Benchmark for Heusler TmPd2Sn

### Lattice constant a
| source | value | notes |
|---|---|---|
| lab | 6.668 Å | powder X-ray diffraction |
| lab | 6.74 Å | diffraction |
| PBEsol | 6.668 Å | calculated |